First-principles data

DFT-r2SCAN predicts that ZrMoGe in P4/nmm, tetragonal has a volume of 17.7 Å³/atom.
r²SCAN+rVV10 gives tin(IV) sulfide (SnS2) in P-31c, trigonal a volume of 24.4 Å³/atom.
DFT-PBEsol predicts that Li4RhH4 in I4/m, tetragonal has a volume of 8.7 Å³/atom. In experiments on it, the volume is 9.18 Å³/atom (diffraction).
DFT-PBEsol gives RhZr2N2 in I4/mmm a volume of 12.4 Å³/atom.